Simulation summary

compound & symmetry & case & functional & result & observed \\
\hline
4H-zinc monosulfide(11-20) surface & - & t_film = 7.6 Å & DFT-PBEsol & average nearest-neighbor distance ⟨dNN⟩ 2.260 Å; extent of the slab's atomic coordinates along the surface normal 6.023 Å; shortest interatomic distance 2.237 Å & - \\
ScAlGa2O6 & #146 & - & DFT-PBEsol & CBM effective mass 0.37 m0 & - \\
rutile titanium(IV) oxide & #136 & - & PW91 & computed min. direct gap 1.884 eV & smallest direct gap = 3.2 eV (rutile) \\
MnFe2(0 0 1) surface & #69 & t_film = 5.9 Å & DFT-PBEsol & average nearest-neighbor distance ⟨dNN⟩ 2.370 Å; extent of the slab's atomic coordinates along the surface normal 3.854 Å; shortest interatomic distance 2.370 Å & - \\
Sr3CdFe2O6 & #12 & - & DFT-PBE & density of states within about 0.4 eV of the Fermi energy 0.332 states/eV per atom; spin polarisation near the Fermi level -53.95 %; highest spin magnetic moment among all atomic sites 2.995 μ_B & - \\
SnCuPF & #123 & neutral Sn-on-Cu antisite defect (Sn_Cu), vs. pure elements, 32 atoms/cell & DFT-PBE & formation energy 0.5 eV & - \\
TaZrCu(1 0 0) surface & #107 & t_film = 8.6 Å & DFT-PBEsol & density of states within about 0.2 eV of the Fermi energy 1.009 states/eV per atom & - \\
WCu5(10-10) surface & #182 & t_film = 7.7 Å & DFT-PBEsol & work function Φ 4.3 eV & - \\
LaY3Zr4O14 & R-3m & - & SevenNet-0+D3(BJ) (machine-learned potential) & polycrystalline shear wave velocity 3.785 km s⁻¹; Debye temperature from elastic wave velocities 526.8 K & - \\
GaB3As4 & P-43m & - & DFT-PBE & volume 16 Å³/atom & - \\
MnFeNiPt5 & #71 & - & PET-OMat-S (machine-learned potential) & B0 170 GPa & - \\
10H-PbI2 & P3m1 & sheet, 3 layers & rev-vdW-DF2 & computed min. direct gap 2.267 eV & PbI2 (R-3m): band gap = 2.98 eV (film, 1 layer, scanning tunnelling spectroscopy) \\